Computed values

rev-vdW-DF2 predicts that IrB [I41md, no. 109] has a density of states within about 0.2 eV of the Fermi level of 0.395 states/eV per atom and a mean Fermi velocity of 3.260 10⁵ m/s.
r2SCAN+D3(BJ)-ATM gives alpha-Sr2VO4 [I4/mmm] (+1.6% biaxial strain in the (100) plane) a density of states within about 0.2 eV of the Fermi level of 0.273 states/eV per atom, a spin polarisation near the Fermi level of 97.86 %, a largest spin moment on one atom of 0.855 μB, an energy relative to the unstrained cell of 5.778 meV/atom and a mean in-plane stress, positive in tension of 4.336 GPa.
HSE12s gives Ti3Zn [P63/mmc, no. 194] a density of states within about 0.2 eV of the Fermi level of 1.039 states/eV per atom.
LDA predicts that MnFe2Ni3 [P2/m, no. 10] has a density of states within about 0.2 eV of the Fermi level of 1.073 states/eV per atom, a spin polarisation near the Fermi level of 24.37 % and a largest spin moment on one atom of 2.427 μB.
AM05 predicts that V [Im-3m] has a density of states within about 0.2 eV of the Fermi level of 1.717 states/eV per atom, a mean Fermi velocity of 4.096 10⁵ m/s, a Drude plasma energy (mean over directions) of 8.378 eV and a resistivity times mean free path, ρλ (mean over directions) of 3.413 10⁻¹⁶ Ω m². As measured, it has a plasma energy of 5.16 eV (Drude fit by eye to infrared optical constants).
LDA gives Y2AgCu [P4/mmm, no. 123] a density of states within about 0.2 eV of the Fermi level of 0.624 states/eV per atom and a mean Fermi velocity of 5.334 10⁵ m/s.
WC predicts that CdGa [P-6m2] (on the lattice of MgGa) has a density of states within about 0.2 eV of the Fermi level of 0.393 states/eV per atom, a Drude plasma energy (mean over directions) of 10.38 eV, a Drude plasma energy (in the basal plane) of 10.24 eV, a Drude plasma energy (along c) of 10.65 eV, a resistivity times mean free path, ρλ (mean over directions) of 6.623 10⁻¹⁶ Ω m² and a resistivity times mean free path, ρλ (in the basal plane) of 6.763 10⁻¹⁶ Ω m².
PBEsol predicts that LaCoNiP2 [I-4m2] (-1% biaxial strain in the (001) plane) has a density of states within about 0.2 eV of the Fermi level of 0.854 states/eV per atom, a spin polarisation near the Fermi level of -23.20 %, a largest spin moment on one atom of 0.646 μB, an energy relative to the unstrained cell of 0.932 meV/atom and a mean in-plane stress, positive in tension of -0.915 GPa.
PBEsol predicts that Hf2C [P-3m1, no. 164] has a density of states within about 0.2 eV of the Fermi level of 0.654 states/eV per atom and a mean Fermi velocity of 3.361 10⁵ m/s.
LDA gives MnNi7 [Fm-3m] (-1.5% biaxial strain in the (001) plane) a density of states within about 0.2 eV of the Fermi level of 1.454 states/eV per atom, a spin polarisation near the Fermi level of -44.19 % and a largest spin moment on one atom of 2.990 μB.
HSE06 predicts that Ba2Zn3Sn [Pmm2, no. 25] has a density of states within about 0.2 eV of the Fermi level of 0.464 states/eV per atom.
HSE12s gives MgIrCuGa [F-43m, no. 216] a density of states within about 0.2 eV of the Fermi level of 0.303 states/eV per atom, a mean Fermi velocity of 9.769 10⁵ m/s, a shear modulus (Hill average) of 40.34 GPa, a Young's modulus (Hill average) of 110.6 GPa, an elastic constant C11 of 158.8 GPa and an elastic constant C12 of 135.2 GPa.
r2SCAN predicts that SrTi2Pt2 [I4/mmm, no. 139] (lattice fixed to that of SrZr2Pt2) has a density of states within about 0.2 eV of the Fermi level of 0.756 states/eV per atom, a Drude plasma energy (mean over directions) of 3.148 eV, a Drude plasma energy (in the basal plane) of 3.426 eV, a Drude plasma energy (along c) of 2.500 eV, a resistivity times mean free path, ρλ (mean over directions) of 17.95 10⁻¹⁶ Ω m² and a resistivity times mean free path, ρλ (in the basal plane) of 15.73 10⁻¹⁶ Ω m².
r2SCAN+SOC gives Nb3Rh [Pm-3n] (+1.5% biaxial strain in the (001) plane) a density of states within about 0.2 eV of the Fermi level of 0.663 states/eV per atom, an energy relative to the unstrained cell of 10.27 meV/atom and a mean in-plane stress, positive in tension of 6.279 GPa.
MS2 predicts that MnNb [Pm-3m, no. 221] has a density of states within about 0.2 eV of the Fermi level of 0.316 states/eV per atom and a mean Fermi velocity of 7.039 10⁵ m/s.
HSE06 gives WP4 [C2/c, no. 15] a density of states within about 0.2 eV of the Fermi level of 0.036 states/eV per atom.
LDA gives PdIn2 [I4/mcm, no. 140] (ε_biax = -1.6% in the (100) plane) a density of states within about 0.2 eV of the Fermi level of 0.390 states/eV per atom.
HISS gives Ca3Zn2Ga [P4/mmm, no. 123] (ε_biax = -0.5% in the (100) plane) a density of states within about 0.2 eV of the Fermi level of 0.472 states/eV per atom.
PBEsol gives MnCo4Ga3 [R-3m, no. 166] (ε_biax = -3.6% in the (0001) plane) a density of states within about 0.2 eV of the Fermi level of 0.515 states/eV per atom, a spin polarisation near the Fermi level of 51.46 %, a largest spin moment on one atom of 2.743 μB, an energy relative to the unstrained cell of 42.04 meV/atom and a mean in-plane stress, positive in tension of -17.08 GPa.
PBEsol gives Pt7Au [Fm-3m, no. 225] (remark: doubtful) a density of states within about 0.2 eV of the Fermi level of 1.512 states/eV per atom.
r2SCAN predicts that La2NiO2 [I4/mmm, no. 139] (remark: doubtful: the cell's symmetry or starting geometry may have kept it from a lower structure) has a density of states within about 0.2 eV of the Fermi level of 0.334 states/eV per atom, a spin polarisation near the Fermi level of -4.79 % and a largest spin moment on one atom of 0.892 μB.
PBEsol predicts that Cu2Sb [Fm-3m, no. 225] (lattice fixed to that of Rh2Sb) has a density of states within about 0.2 eV of the Fermi level of 0.358 states/eV per atom and a mean Fermi velocity of 9.387 10⁵ m/s.
HSE06 predicts that Mg3PtPd2 [P4/mmm, no. 123] (remark: doubtful) has a density of states within about 0.2 eV of the Fermi level of 0.183 states/eV per atom.
TPSS gives L12 TiIr3 [Pm-3m] (+2% biaxial strain in the (001) plane, other dimensions held) a density of states within about 0.2 eV of the Fermi level of 0.703 states/eV per atom and a mean Fermi velocity of 4.570 10⁵ m/s.
optB88-vdW predicts that La2AuO2 [I4/mmm, no. 139] (lattice fixed to that of Y2AuO2) has a density of states within about 0.2 eV of the Fermi level of 0.350 states/eV per atom.
PBEsol predicts that Au3InBi2 [I4/mmm, no. 139] (remark: doubtful) has a density of states within about 0.2 eV of the Fermi level of 0.465 states/eV per atom.
r2SCAN gives TiGe2 [Fddd] (on the lattice of TiSi2) a density of states within about 0.2 eV of the Fermi level of 0.313 states/eV per atom, a Drude plasma energy (mean over directions) of 5.426 eV and a resistivity times mean free path, ρλ (mean over directions) of 12.68 10⁻¹⁶ Ω m².
LDA predicts that AgLaCoAl2 [P4/mmm, no. 123] has a density of states within about 0.2 eV of the Fermi level of 0.568 states/eV per atom.
r2SCAN+D3(BJ)+SOC predicts that ScZr2ZnN [P4/mmm, no. 123] has a density of states within about 0.2 eV of the Fermi level of 0.426 states/eV per atom.
optB88-vdW gives AgCuFe2O4 [P-6m2, no. 187] a density of states within about 0.2 eV of the Fermi level of 0.824 states/eV per atom, a spin polarisation near the Fermi level of -95.39 % and a largest spin moment on one atom of 0.986 μB.
LDA (VWN) gives SrPtAuIn [R3m, no. 160] a density of states within about 0.2 eV of the Fermi level of 0.441 states/eV per atom and a mean Fermi velocity of 7.340 10⁵ m/s.
PBEsol gives Ag2Cu3Al2 [C2/m, no. 12] (uniaxial strain ∥ [001]: -2%) a density of states within about 0.2 eV of the Fermi level of 0.264 states/eV per atom, an energy relative to the unstrained cell of 0.623 meV/atom and a uniaxial stress, positive in tension of -0.454 GPa.